Calculated properties

* Cs-Pb-Sn compound Cs4Pb2Sn3 [No. 4]: r²SCAN cell volume per atom 49.1 Å³ per atom
* V5ZnB4 [P4/m]: PBE cell volume per atom 9.9 Å³ per atom
* Ra2BiNbO6 [R-3]: HSE06 calculated bandgap 3.37 eV
* copper osmium fluoride (CuOsF6) [No. 148]: r²SCAN mass density 6.01 g/cc, signed distance to the hull of all other phases (positive above) 9 meV/atom, E_coh 4.03 eV/atom
* PdAu2Bi3 [Cmcm]: r²SCAN mass density 13.24 g/cc, signed distance to the hull of all other phases (positive above) 26 meV/atom, E_coh 3.06 eV/atom, total DOS at the Fermi energy 0.41 per eV per atom
* CDP [No. 11]: r2SCAN+rVV10 mass density 3.42 g/cc, signed distance to the hull of all other phases (positive above) -10 meV/atom, E_coh 4.55 eV/atom [experiment: density 3.304 g/cm³ (298 K)]
* Th-In compound ThIn [No. 189]: r²SCAN cell volume per atom 33.2 Å³ per atom [experiment: ThIn (Pbcm): volume 29.22 Å³/atom (diffraction)]
* 3R-tungsten diselenide: r2SCAN+rVV10 ΔE_f -0.61 eV/atom [experiment: WSe2 (P63/mmc): formation enthalpy -185.3 kJ/mol (298 K)]
* wurtzite-derived zinc antimony nitride [No. 36]: HSE06 calculated bandgap 1.61 eV [experiment: Zn2SbN3 (alloy, P63mc): band gap 1.55 eV (film, 4.25 K, near-band-edge photoluminescence)]
* Ge5As2Te8 [No. 164]: r2SCAN+rVV10 mass density 6.33 g/cc, signed distance to the hull of all other phases (positive above) 37 meV/atom, E_coh 3.11 eV/atom [experiment: density 6.2 g/cm³ (trigonal, direct measurement)]
* thorium titanium tin oxide (Th2Ti2Sn2O3) [No. 139]: r²SCAN mass density 8.44 g/cc, signed distance to the hull of all other phases (positive above) 78 meV/atom, E_coh 6.28 eV/atom, total DOS at the Fermi energy 0.29 per eV per atom
* thallium mercury sulfide (Tl2Hg3S4) [No. 15]: HSE06+D3 cell volume per atom 24.6 Å³ per atom [experiment: volume 25.07 Å³/atom (293 K, diffraction)]
* Cs5SeI3 [P63cm]: r2SCAN+rVV10 magnetization M 0.00 μ_B/atom
* BaSrVO4 [I4mm]: r2SCAN+U cell volume per atom 14.3 Å³ per atom
* N2S6O3 [No. 1]: PBE+D3 ΔE_f -0.09 eV/atom
* radium magnesium fluoride (Ra2MgF6) [No. 139]: r2SCAN0 calculated smallest direct gap 9.99 eV, mass density 7.01 g/cc, signed distance to the hull of all other phases (positive above) 1 meV/atom